Calculated properties

optPBE-vdW gives tetragonal Fe-Co-Al compound Fe<sub>2</sub>CoAl<sub>4</sub> [I4/mmm] (remark: doubtful: the average over energy may be far from the value at the Fermi level itself, and can even change the other way) a D(E) averaged from about 0.4 eV below to about 0.4 eV above E<sub>F</sub> of 0.731 states/eV per atom.
DFT (PBEsol) predicts that rhombohedral Sr-Ca-Al compound Sr<sub>4</sub>CaAl<sub>9</sub> [R-3m] has a D(E) averaged from about 0.4 eV below to about 0.4 eV above E<sub>F</sub> of 0.460 states/eV per atom.
TASK gives Mg substituting for Zn in TiAu3Zn2 [P4/mmm] (1 in 8) a D(E) averaged from about 0.4 eV below to about 0.4 eV above E<sub>F</sub> of 0.379 states/eV per atom, a spin polarization around the Fermi energy of 15.64 % and a largest local magnetic moment (spin contribution) of 1.073 μB.
r2SCAN+SOC gives a neutral Sn vacancy (site 1 of 6) in Sn3Si2 [Cm] (30-atom cell) a D(E) averaged from about 0.4 eV below to about 0.4 eV above E<sub>F</sub> of 0.222 states/eV per atom.
LDA (VWN) gives Ti<sub>2</sub>MgO<sub>4</sub> spinel [Fd-3m] a D(E) averaged from about 0.4 eV below to about 0.4 eV above E<sub>F</sub> of 0.580 states/eV per atom.
DFT (PBEsol) predicts that monoclinic Ta<sub>2</sub>NiSi<sub>2</sub> (tantalum nickel silicide) [C2/m] has a D(E) averaged from about 0.4 eV below to about 0.4 eV above E<sub>F</sub> of 0.291 states/eV per atom, a modulus of rigidity (Hill average) of 139.1 GPa, a Hill Young's modulus E<sub>H</sub> of 347.4 GPa, an isotropic Poisson ratio (VRH) of 0.249, an isotropic aggregate V<sub>P</sub> of 6.031 km s⁻¹ and an isotropic aggregate V<sub>S</sub> of 3.485 km s⁻¹.
HSE06 hybrid DFT gives rhombohedral Ba-Mg-In compound Ba<sub>3</sub>Mg<sub>2</sub>In<sub>7</sub> [R-3m] a D(E) averaged from about 0.4 eV below to about 0.4 eV above E<sub>F</sub> of 0.399 states/eV per atom.
HISS gives Al substituting for Ge in Sn2GeSi2 [C2/m] (1 in 6) a D(E) averaged from about 0.4 eV below to about 0.4 eV above E<sub>F</sub> of 0.087 states/eV per atom.
DFT (PBEsol) gives orthorhombic Nb-Mo-Mn compound Nb<sub>6</sub>Mo<sub>5</sub>Mn [Immm] a D(E) averaged from about 0.4 eV below to about 0.4 eV above E<sub>F</sub> of 0.672 states/eV per atom.
r2SCAN+SOC gives silicon incorporated on the germanium sublattice (SiGe) in tetragonal SrAuCuGe<sub>2</sub> (strontium gold copper germanide) [I-4m2] (1/10 substitution) a D(E) averaged from about 0.4 eV below to about 0.4 eV above E<sub>F</sub> of 0.313 states/eV per atom.
DFT (PBEsol) predicts that a neutral tin-on-platinum antisite defect (SnPt) (next to 3 Pt and 3 Sn) in trigonal Ba-Pt-In-Sn compound Ba<sub>2</sub>Pt<sub>4</sub>InSn [P-3m1] (32-atom supercell) has a D(E) averaged from about 0.4 eV below to about 0.4 eV above E<sub>F</sub> of 0.440 states/eV per atom.
vdW-DF-cx predicts that NbCoP [Pnma] has a D(E) averaged from about 0.4 eV below to about 0.4 eV above E<sub>F</sub> of 0.724 states/eV per atom.
BEEF-vdW predicts that V4CrMn3 [P4/mmm] (remark: doubtful: the average over energy may be far from the value at the Fermi level itself, and can even change the other way) has a D(E) averaged from about 0.4 eV below to about 0.4 eV above E<sub>F</sub> of 0.601 states/eV per atom.
r2SCAN meta-GGA gives monoclinic Sc-Ni-Sn compound Sc<sub>3</sub>Ni<sub>8</sub>Sn [Cm] a D(E) averaged from about 0.4 eV below to about 0.4 eV above E<sub>F</sub> of 0.832 states/eV per atom.
BEEF-vdW predicts that PuBi [Fm-3m] (remark: not the ground state) has a D(E) averaged from about 0.4 eV below to about 0.4 eV above E<sub>F</sub> of 3.381 states/eV per atom, a spin polarization around the Fermi energy of 87.45 % and a largest local magnetic moment (spin contribution) of 5.224 μB. Experimentally, it has an ordered moment of 0.5 μB (for Pu).
rev-vdW-DF2 predicts that Mo substituting for W in HfW4O12 [I4/mmm] (1 in 16) has a D(E) averaged from about 0.4 eV below to about 0.4 eV above E<sub>F</sub> of 0.291 states/eV per atom.
DFT (PBEsol) gives a neutral Au vacancy (site 3 of 5) in TaAu5 [Amm2] (36-atom cell) a D(E) averaged from about 0.4 eV below to about 0.4 eV above E<sub>F</sub> of 0.500 states/eV per atom.
r2SCAN meta-GGA gives hexagonal Ba<sub>2</sub>Cu<sub>6</sub>P<sub>3</sub> (barium copper phosphide) [P-62m] a D(E) averaged from about 0.4 eV below to about 0.4 eV above E<sub>F</sub> of 0.226 states/eV per atom.
vdW-DF-cx predicts that As substituting for Au in TiAu4 [C2/m] (1 in 24) has a D(E) averaged from about 0.4 eV below to about 0.4 eV above E<sub>F</sub> of 0.596 states/eV per atom.
HSE06+D3(BJ) gives a neutral hafnium-site vacancy (VHf) in trigonal HfTiTe<sub>4</sub> (hafnium titanium telluride) [P-3m1] (36-atom supercell) a D(E) averaged from about 0.4 eV below to about 0.4 eV above E<sub>F</sub> of 0.348 states/eV per atom.
DFT (PBEsol) gives lanthanum incorporated on the yttrium sublattice (LaY) in orthorhombic YTaN<sub>2</sub> (yttrium tantalum nitride) [Pnma] (1/8 substitution) a D(E) averaged from about 0.4 eV below to about 0.4 eV above E<sub>F</sub> of 0.255 states/eV per atom.
SG4 gives hexagonal La<sub>3</sub>TiSb<sub>5</sub> (lanthanum titanium antimonide) [P6<sub>3</sub>/mcm] a D(E) averaged from about 0.4 eV below to about 0.4 eV above E<sub>F</sub> of 0.407 states/eV per atom.
N12 predicts that a neutral lanthanum-site vacancy (VLa) in cubic La-Cr-Ga compound La<sub>2</sub>CrGa<sub>6</sub> [Fm-3m] (36-atom supercell) (remark: not the ground state) has a D(E) averaged from about 0.4 eV below to about 0.4 eV above E<sub>F</sub> of 0.573 states/eV per atom.
DFT (PBEsol) gives rhombohedral Mn-Fe-Co compound MnFe<sub>4</sub>Co<sub>2</sub> [R3m] (remark: doubtful) a D(E) averaged from about 0.4 eV below to about 0.4 eV above E<sub>F</sub> of 1.452 states/eV per atom, a spin polarization around the Fermi energy of -10.02 % and a largest local magnetic moment (spin contribution) of 1.535 μB.